{"formula": "GaAl2NP2", "sg": "I-4m2, No. 119", "case": "on the lattice of InAl2NP2", "xc": "DFT (PBE)", "calculated VBM–CBM gap [eV]": 0.30}
{"formula": "CoRuGeSi", "sg": "P2_1, No. 4", "xc": "PET-OMat-S (machine-learned potential)", "G_VRH [GPa]": 76.28, "polycrystalline Young's modulus (Hill) [GPa]": 199.5}
{"formula": "TiMoC", "sg": "P3m1, No. 156", "xc": "optB88-vdW", "remark": "doubtful: it includes the strain energy of another functional's geometry", "formation enthalpy [eV/atom]": -0.54}
{"formula": "MoSSe", "case": "2D sheet", "xc": "PW91", "remark": "without LO-TO splitting", "maximum zone-center phonon frequency (no LO-TO splitting) [1/cm]": 364}
{"formula": "SiSe2", "sg": "I-42d", "case": "on the lattice of GeSe2", "xc": "PET-OMat-S (machine-learned potential)", "second-order elastic constant C44 [GPa]": 16.78, "Poisson's ratio (Voigt–Reuss–Hill average)": 0.156, "longitudinal acoustic velocity (polycrystalline average) [km s⁻¹]": 2.902, "S-wave velocity of the polycrystalline material [km s⁻¹]": 1.853, "Θ_D (elastic) [K]": 195.2}
{"formula": "TaVSe5", "sg": "I4mm, No. 107", "xc": "r2SCAN meta-GGA", "magnetic moment [μB per atom]": 0.12}
{"formula": "Ga7AlSb8", "sg": "Pmm2, No. 25", "case": "-1.6% biaxial strain in the (001) plane", "xc": "HSE06@PBE", "calculated VBM–CBM gap [eV]": 0.90}
{"formula": "MgBe2P2", "sg": "P-3m1, No. 164", "case": "on the lattice of MgBe2As2", "xc": "PET-OMat-S (machine-learned potential)", "remark": "without LO-TO splitting", "maximum zone-center phonon frequency (no LO-TO splitting) [1/cm]": 471}
{"formula": "MgCdHg2S4", "sg": "Pmm2, No. 25", "case": "on the lattice of MgCdHg2Se4", "xc": "r2SCAN meta-GGA", "average nearest-neighbour interatomic distance [Å]": 2.617, "average distance from the S site to its 4 nearest neighbors [Å]": 2.648}
{"formula": "Li2TaAsO6", "sg": "R-3, No. 148", "xc": "DFT (PBE)", "remark": "without LO-TO splitting", "maximum zone-center phonon frequency (no LO-TO splitting) [1/cm]": 834}
{"formula": "alpha-alumina", "sg": "R-3c, No. 167", "case": "-2.4% biaxial strain in the (0001) plane", "xc": "HSE06@PBE", "calculated VBM–CBM gap [eV]": 8.17, "measured": "unstrained Al2O3 (R-3c): band gap 8.8 eV"}
{"formula": "CdSn3O4", "sg": "P4mm, No. 99", "case": "on the lattice of MgSn3O4", "xc": "rev-vdW-DF2", "calculated direct band gap [eV]": 1.125}
{"formula": "Al2PAs", "sg": "P3m1, No. 156", "case": "+3% biaxial strain in the (0001) plane", "xc": "HSE06@PBE", "calculated direct band gap [eV]": 2.076}
{"formula": "HfSeTe", "case": "sheet, on the lattice of VSeTe", "xc": "DFT-LDA", "average DOS within approximately ±0.2 eV of the Fermi level [states/eV per atom]": 0.907}
{"formula": "Ti2CoAl", "sg": "P4/mmm, No. 123", "xc": "DFT (PBEsol)", "average DOS within approximately ±0.2 eV of the Fermi level [states/eV per atom]": 1.210, "avg. Fermi velocity v_F [10⁵ m/s]": 2.546}
{"formula": "bcc antimony", "xc": "PET-OMat-S (machine-learned potential)", "compression modulus [GPa]": 62, "measured": "Sb (trigonal, R-3m): bulk modulus 42 GPa"}
{"formula": "21R-SiC", "sg": "R3m", "case": "+1.2% biaxial strain in the (0001) plane", "xc": "EDIP (force field)", "energy difference ΔE with respect to the unstrained lattice [meV atom⁻¹]": 4.663, "average in-plane stress (tensile positive) [GPa]": 5.917}
{"formula": "LaCuCr3O8", "sg": "P3m1", "xc": "r2SCAN meta-GGA", "magnetic moment [μB per atom]": 0.46}
{"formula": "gamma-copper(I) iodide", "case": "-2.25% biaxial strain in the (111) plane, other dimensions held", "xc": "GW (G0W0 from PBEsol)", "calculated direct band gap [eV]": 2.261, "measured": "unstrained CuI (zincblende, F-43m): band gap 3.1 eV"}
{"formula": "SnZrO3", "sg": "Pm-3m, No. 221", "case": "at 5 GPa", "xc": "DFT (PBEsol)", "lowest ω_opt(Γ) (< 0 if imaginary) [1/cm]": -196.9}
{"formula": "TiSi3O8", "sg": "Immm, No. 71", "xc": "r2SCAN+rVV10", "remark": "doubtful: it includes the strain energy of another functional's geometry", "formation enthalpy [eV/atom]": -3.02}
{"formula": "cubic strontium titanate", "sg": "Pm-3m, No. 221", "case": "on the lattice of BaTiO3", "xc": "r2SCAN meta-GGA", "calculated VBM–CBM gap [eV]": 2.11, "measured": "unstrained SrTiO3 (Pm-3m): band gap 3.2 eV (bulk)"}
{"formula": "KSrBr3", "sg": "P4/mbm, No. 127", "xc": "PET-OMAD-S (machine-learned potential)", "formation enthalpy [eV/atom]": -2.06}
{"formula": "2H-ScCuO2", "sg": "P63/mmc", "case": "-0.8% biaxial strain in the (0001) plane", "xc": "PET-OMat-S (machine-learned potential)", "mean atomic volume [Å3/atom]": 12.9, "measured": "unstrained ScCuO2 (P63/mmc): volume 12.78 Å³/atom (11 K, diffraction)"}